Calculated properties

Crystal, Symmetry, System, Theory, Remark, Theoretical VBM–CBM gap [eV], observed
ZrGe2SiO8, "Cmmm, No. 65", -0.8% (001) biaxial strain, revPBE, -, 1.5, -
titanium(IV) oxide, "Fd-3m, No. 227", -0.8% uniaxial strain parallel to [001], GFN1-xTB (tight binding), -, 3.2, "unstrained TiO2 (anatase, I41/amd): band gap = 3.2 eV (bulk value)"
ordered Al0.5In0.5N, "P-4m2, No. 115", -, PBE0, -, 2.8, "Al0.5In0.5N (alloy, wurtzite, P63mc): optical gap = 2.56 eV (film, sputtered on sapphire, degenerate n-type 10^20-10^21 cm-3, Burstein-Moss shifted)"
BaGeCO, "P3m1, No. 156", -, DFT-LDA, -, 0.5, -
ordered Ga0.5Al0.5Sb, "P3m1, No. 156", "-4.5% equibiaxial strain in (11-20), other strain components zero", PBE0, -, 1.3, -
Au4PbSnP4, "Amm2, No. 38", -2.25% (001) biaxial strain, GGA-PBE, -, 0.0, -
zinc-blende ZnO, -, -, GW (G₀W₀@LDA), -, 2.2, band gap = 3.27 eV (zinc blende)
Ag2TaNbO6, R-3, -, HSE06@PBE, -, 3.5, -
In6PAs2Sb3, "P3m1, No. 156", -, HSE03, -, 0.0, -
V2S5, I4/mmm, -, WC, -, 0.0, -
zinc-blende cadmium monoxide, -, -, B3LYP, -, 1.2, CdO (Fm-3m): optical gap = 2.3 eV (direct)
ordered CuIn0.5Al0.5O2, "P-3m1, No. 164", -, GGA-PBEsol, -, 0.7, -
Pb2ZnO3, "C2/m, No. 12", -, HSE06@PBE, -, 3.1, -
Cu2Ti3TeP6O24, "R3, No. 146", +3% (0001) biaxial strain, PBE0+D3(BJ), -, 3.1, -
CdZn3O4, Cm, +2% uniaxial strain along [100], GLLB-SC, -, 1.6, "CdZn3O4 (alloy, P63mc): band gap = 2.46 eV (film, near-band-edge luminescence)"
ordered Ga0.5Al1.5O3, "Cm, No. 8", +1% (100) biaxial strain, GGA-PBE, -, 3.6, "Ga0.5Al1.5O3 (alloy, R-3c): band gap = 7.88 eV (film, XPS energy-loss onset)"
WNbSb2, P-6m2, -, GGA-PBEsol, -, 0.0, -
stannous telluride, -, free-standing 2D crystal, HSE06@PBE, "doubtful: the k-points may have missed a band edge, or a crossing of bands", 0.9, -
carborundum, "P6_3mc, No. 186", -0.5% (0001) biaxial strain, HSE06@PBE, -, 2.9, unstrained SiC (6H): band gap = 3.03 eV (indirect; same value listed for 0 K and room temperature)
In3GaO6, R3, "+3% biaxial strain in the (0001) plane, other dimensions held", PBE0@PBE, -, 2.8, -
HfSSe, "P3m1, No. 156", P = 1 GPa, GW (G₀W₀@PBE), -, 1.2, -
HfGeZr2O8, "P1, No. 1", -, SCAN, -, 4.5, -
InAl2Sb3, "I-4m2, No. 119", -, PBE0, -, 2.0, -
ordered TiS0.5Se1.5, "P3m1, No. 156", -, HSEsol, -, 0.0, -